At the r2SCAN level, Mn3Cu3As2P [P-62m] shows a volume of 14.6 Å³ per atom. At the r2SCAN level, Ti4RuSi3 [I4/mcm] shows a net magnetic moment of 0.00 μB per atom. At the r2SCAN level, monoclinic NaTcO(PO<sub>4</sub>) [C2/c] shows a density of 4.17 g/cm³, an energy above competing phases of -17 meV/atom and a cohesive energy of 5.26 eV/atom. According to HSE06, rhombohedral Ba<sub>2</sub>SrMoO<sub>6</sub> [R-3] has a net magnetic moment of 0.00 μB per atom. At the PBE level, monoclinic SmZrF<sub>7</sub> [P2<sub>1</sub>] shows a formation energy of -3.91 eV per atom. At the r2SCAN level, β-B2O3 [Cmc21] shows a net magnetic moment of 0.00 μB per atom. At the r2SCAN+rVV10 level, orthorhombic NaOH [Pnma] shows a shear modulus of 20 GPa and a Young's modulus of 51 GPa. At the r2SCAN level, NaSrAs [P-62m] shows a shear modulus of 29 GPa and a Young's modulus of 69 GPa. According to PBE, hexagonal EuIn<sub>2</sub> [P-6m2] has a volume of 28.5 Å³ per atom. As measured, EuIn2 (P63/mmc) has a volume of 28.11 Å³/atom (diffraction). According to HSE06, trigonal CuCo<sub>2</sub>O<sub>3</sub> [P3m1] has a largest atomic moment of 2.37 μB, a magnetisation of 0.00 T and a lead of parallel spins over the best other order of -274 meV per magnetic atom. At the r2SCANh level, monoclinic Li<sub>5</sub>Ni<sub>3</sub>O<sub>8</sub> [Cm] shows a net magnetic moment of 0.00 μB per atom. At the PBE level, NpBi [Fm-3m] shows a formation energy of 0.04 eV per atom. According to r2SCAN, Zr5NiSb3 [P63/mcm] has a formation energy of -0.80 eV per atom. At the r2SCAN+U level, tetragonal NiNb<sub>2</sub>O<sub>6</sub> [P4<sub>2</sub>/mnm] shows a volume of 11.3 Å³ per atom. As measured, NiNb2O6 (Pbcn) has a volume of 11.09 Å³/atom (diffraction). According to r2SCAN, LuPtAl [Pnma] has a net magnetic moment of 0.00 μB per atom. At the r2SCAN level, monoclinic Nb<sub>6</sub>C<sub>5</sub> shows a net magnetic moment of 0.00 μB per atom. According to r2SCAN+rVV10, monoclinic Na<sub>2</sub>CdS<sub>2</sub> [P2/m] has a volume of 22.1 Å³ per atom. At the r2SCAN+rVV10 level, triclinic CsPbI<sub>3</sub> [P-1] shows a volume of 48.7 Å³ per atom. When CsPbI3 (Pnma) is measured, the volume is 44.39 Å³/atom (293 K, diffraction). At the HSEsol level, AgAuS [Cmcm] shows a formation energy of -0.10 eV per atom. At the r2SCAN+rVV10 level, orthorhombic K<sub>2</sub>BeP<sub>2</sub> [Cmc2<sub>1</sub>] shows a density of 2.19 g/cm³, an energy above competing phases of 28 meV/atom and a cohesive energy of 3.12 eV/atom. At the r2SCAN+rVV10 level, BiZnO2Br [P4mm] shows a theoretical band gap of 2.31 eV. At the PBE level, orthorhombic AcPt [Pnma] shows a volume of 28.1 Å³ per atom. At the r2SCAN level, LiMnO2 [P21/c] shows a density of 4.29 g/cm³ and a cohesive energy of 4.79 eV/atom. In experiments on LiMnO2 (orthorhombic, Pmmn), the density is 4.2 g/cm³. At the r2SCAN+rVV10 level, cubic BaCl2 [Fm-3m] shows a density of 3.57 g/cm³, an energy above competing phases of 15 meV/atom and a cohesive energy of 4.63 eV/atom. Experimentally, BaCl2 (Pnma) has a density of 3.86 g/cm³ (anhydrous) and a cohesive energy of 305.5 kcal/mol. According to r2SCAN, trigonal NaGeOsO<sub>6</sub> [P312] has a largest atomic moment of 0.35 μB, a magnetisation of 0.00 T and a lead of parallel spins over the best other order of -19 meV per magnetic atom. According to G₀W₀@r2SCAN, before the exciton, monoclinic Cs<sub>2</sub>NaTaTe<sub>4</sub> [C2] has a theoretical band gap by G0W0, before the exciton of 2.80 eV. According to HSE06, LiSrAlF6 [P-31c] has a volume of 12.8 Å³ per atom. According to r2SCAN+rVV10, cubic LiCdBi [F-43m] has a net magnetic moment of 0.00 μB per atom. At the r2SCAN+U level, triclinic LiVTc<sub>2</sub>O<sub>6</sub> [P1] shows a formation energy of -2.02 eV per atom. At the r2SCAN level, cubic Sr<sub>2</sub>ScUO<sub>6</sub> [Fm-3m] shows a net magnetic moment of 0.00 μB per atom. At the r2SCAN level, orthorhombic Lu<sub>3</sub>Pd<sub>2</sub>Ga<sub>9</sub> [Immm] shows a theoretical band gap of 0.00 eV. At the r2SCAN level, cubic MnFe<sub>3</sub>B [Pm-3m] shows a formation energy of 0.17 eV per atom.